With r2SCAN, we obtain for La$_{2}$Rh$_{2}$Pb [P4/mbm, #127] a theoretical density of 9.66 g/cm^3, a ΔE vs. competing phases of 15 meV atom⁻¹, an E$_{coh}$ of 5.08 eV per atom and a total DOS at the Fermi energy of 0.54 per eV per atom.
Calculations on LiAlF$_{4}$ (lithium aluminum tetrafluoride) [P2$_{1}$/c, #14] with r2SCAN yield a ΔH$_{f}$ of -3.66 eV per atom.
With r2SCAN, we obtain for RbNbO$_{3}$ (rubidium niobate) [R3m, #160] a ΔH$_{f}$ of -2.70 eV per atom.
Calculations on ordered Cd$_{0.75}$Zn$_{0.25}$ [P6$_{3}$/mmc, #194] with r2SCAN, for its lowest face yield a surface formation energy per unit area of 0.28 J/m2 and an electron work function of 3.90 eV.
Calculations on the (10$\bar{1}$0) surface of SrIr$_{3}$B$_{2}$ [P6/mmm, #191] with r2SCAN yield a γ$_{surf}$ of 2.18 J/m2.
With PBEsol, we obtain for BaRh$_{2}$B$_{2}$ [Fddd, #70] an atomic volume of 15.6 A^3/atom. Experimentally, BaRh2B2 (I4/mmm) has a volume of 17.24 Å³/atom (diffraction).
With r2SCAN+rVV10, we obtain for TlYTe$_{2}$ [R$\bar{3}$m, #166] a ΔH$_{f}$ of -1.25 eV per atom.
Calculations on SrPtF$_{6}$ [R$\bar{3}$, #148] with r2SCAN yield a theoretical density of 5.26 g/cm^3, a ΔE vs. competing phases of 27 meV atom⁻¹ and an E$_{coh}$ of 4.19 eV per atom.
With PBEsol, we obtain for Ti$_{4}$Ga$_{2}$C$_{3}$ [R$\bar{3}$m, #166] an atomic volume of 12.5 A^3/atom.
Calculations on the (110) surface of La$_{2}$MgGe$_{2}$ [P4/mbm, #127] with r2SCAN yield a WF of 3.12 eV.
Calculations on RaIr$_{2}$ [Fd$\bar{3}$m, #227] with PBE yield an atomic volume of 21.6 A^3/atom.
With HSE06, we obtain for cubic perovskite RbPaO$_{3}$ a calculated direct band gap of 5.23 eV.